First-principles data

According to DFT-PBEsol, TiMoTaO₆ (P3̄1c) (-3% uniaxial strain along [11-20]) has a maximum spin magnetic moment on a single atom of 1.981 μ_B, a ΔE vs. the undeformed cell of 8.222 meV per atom and a uniaxial stress σ (positive in tension) of -7.511 GPa.

According to DFT (r2SCAN), C6H12CuN2O8 (P-1) has a maximum spin magnetic moment on a single atom of 0.683 μ_B.

According to HISS, Mn2CrGeS6 (R3) (+4.5% uniaxial strain along [0001], other dimensions held) has a maximum spin magnetic moment on a single atom of 4.006 μ_B.

At the DFT-PBEsol level, Cd₃Dy (I4/mmm) (+1.2% uniaxial strain along [110]) (remark: doubtful: the cells may differ in a second way, such as a distortion that only some of them made, so their differences needn't come from the stated change) shows a maximum spin magnetic moment on a single atom of 4.536 μ_B.

At the DFT (r2SCAN) level, Zr₃VTa₆Si₈ (P1) (remark: doubtful) shows a maximum spin magnetic moment on a single atom of 1.771 μ_B.

At the N12 level, NiMoO₄ (nickel molybdate) (Cmcm) (spins up-down-up-down) shows a maximum spin magnetic moment on a single atom of 1.460 μ_B and an energy measured from the state obtained with initially parallel spins of -21.79 meV per Ni atom. When NiMoO4 (C2/m) is measured, the ordered moment is 1.45 μB (for Ni, 1.5 K, neutron powder diffraction).

At the hybrid DFT (HSE06) level, CuAs₂O₆ (P1̄) (on the lattice of CuV2O6) shows a maximum spin magnetic moment on a single atom of 0.773 μ_B.

According to DFT (r2SCAN), Ba₂MnO₄ (I4/mmm) has a maximum spin magnetic moment on a single atom of 2.764 μ_B.

According to HISS, C₁₀H₂₄Cu₂N₄O₈ (P1̄) (at 1 GPa) (remark: not the ground state) has a maximum spin magnetic moment on a single atom of 0.749 μ_B.

According to rVV10, C14H24N2NiO15P4 (C2/c) has a maximum spin magnetic moment on a single atom of 1.592 μ_B.

At the PBEsol+U level, GdOF (gadolinium oxyfluoride) (Cmme) shows a maximum spin magnetic moment on a single atom of 6.847 μ_B.

According to DFT (r2SCAN), CaCoS2O8 (C2/m) has a maximum spin magnetic moment on a single atom of 2.729 μ_B.

According to DFT-PBEsol, MnPd₇ (I4/mmm) has a maximum spin magnetic moment on a single atom of 3.909 μ_B.

At the HSE03 level, Cr₂Te₂BrI (Pmm2) (spins alternating (110) planes) shows a maximum spin magnetic moment on a single atom of 3.297 μ_B.

According to DFT-PBEsol, BaLa₂MnS₅ (I4/mcm) (spins ferromagnetic) has a maximum spin magnetic moment on a single atom of 3.894 μ_B. When BaLa2MnS5 (I4/mcm) is measured, the ordered moment is 4.21 μB (for Mn, 7 K, powder neutron diffraction).

At the HISS level, tetragonal erbium phosphate shows a maximum spin magnetic moment on a single atom of 2.966 μ_B.